Simulation summary

Formula & Symmetry & Case & Theory & Remark & Result & lab value \\
\hline
wurtzite-derived Mg2PN3 & - & - & RS-DDH & - & calculated lowest direct bandgap 6.492 eV; optical transition energy (median) 11.52 eV & - \\
TiMnCo6 & P4/mmm & +1.5% biaxial strain in the (001) plane, other dimensions held & DFT-r2SCAN & doubtful & density of states within about 0.2 eV of the Fermi energy 0.654 states/eV per atom; near-EF spin polarization -63.52 %; largest local spin magnetic moment μ_spin 3.412 μ_B & - \\
tetragonal Ga2 N5 Sc3 & I4/mmm, tetragonal & on the lattice of Ga2Al3N5 & DFT-HSE06 & - & calculated electronic band gap 1.0 eV & - \\
hexagonal Al2 As2 Ca1 & P63/mmc, hexagonal & on the lattice of CaTl2As2 & DFT-PBEsol & - & elastic stiffness c44 23.94 GPa; Poisson's ratio νH in the Hill approximation 0.093; longitudinal wave speed cL in a polycrystal 4.517 km/s; isotropic aggregate VS 3.026 km/s; Debye temperature from elastic constants 324.9 K & - \\
trigonal C6 Mo2 Si3 V1 & P3m1, trigonal & +3% uniaxial strain along [1-100], other dimensions held & DFT-HSE06 & - & density of states within about 0.4 eV of the Fermi energy 0.205 states/eV per atom & - \\
monoclinic Ba2 Ir1 La1 O6 & C2/m, monoclinic & +1% biaxial strain in the (001) plane, other dimensions held & DFT-HSE06 & - & largest local spin magnetic moment μ_spin 1.297 μ_B & - \\
tetragonal Ag2 Ga1 Pd4 Zn1 & P4/mmm, tetragonal & on the lattice of Pd4Ag2ZnHg & DFT-r2SCAN & - & mean NN distance 2.695 Å; mean Ga-site bond distance (CN = 12) 2.753 Å & - \\
HfMnRhCo & F-43m & - & DFT-r2SCAN & - & magnetic moment per atom 1.3 μB/atom & - \\
orthorhombic Au2 Ba1 Li2 Mg6 & Amm2, orthorhombic & - & PET-OMAD-S (machine-learned potential) & - & frequency of the lowest Γ-point optical mode (negative values denote imaginary frequencies) 43.01 1/cm & - \\
orthorhombic Al1 Nb1 Ru1 & Amm2, orthorhombic & - & DFT (LDA) & - & calculated electronic band gap 0.0 eV & - \\
Hf6GaSi & P-6m2 & - & DFT-PBEsol & - & reflectance R at λ = 589 nm 50.82 %; index of refraction n for 589 nm light 3.222; k (589 nm) 2.895; index of refraction n for 193 nm light 1.499; k (193 nm) 2.400 & - \\
CuFeBi & P4/nmm & +0.8% uniaxial strain along [001] & PBEsol+SOC & - & density of states within about 0.2 eV of the Fermi energy 0.451 states/eV per atom; largest local spin magnetic moment μ_spin 2.490 μ_B; maximum absolute local orbital moment 0.116 μ_B & - \\
monoclinic Br14 C22 & C2/m, monoclinic & - & rVV10 & - & ΔHf 0.1 eV atom⁻¹ & - \\
YbI2 & Pnnm & +3.6% shear strain between [001] and [100] & DFT-PBEsol & - & optical transition energy (median) 6.495 eV; E_strain 1.164 meV/atom; shearing stress (τ) 0.266 GPa & - \\
trigonal Cd2 S1 Se3 Zn2 & P3m1, trigonal & - & PET-OMAD-S (machine-learned potential) & - & ΔHf -0.6 eV atom⁻¹ & - \\
D019 MoCo3 & P63/mmc, hexagonal & -0.5% biaxial strain in the (0001) plane & DFT-PBEsol & - & cell parameter a 5.014 Å; lattice constant c 4.042 Å; crystallographic density Dx 10.29 g/cm^3; mean NN distance 2.453 Å; shortest Mo–X distance (X in the first shell) 2.508 Å; maximum first-shell Mo–neighbour separation r_max 2.510 Å & unstrained MoCo3 (P63/mmc): a = 5.125, c = 4.113 Å (quoted from experiment) \\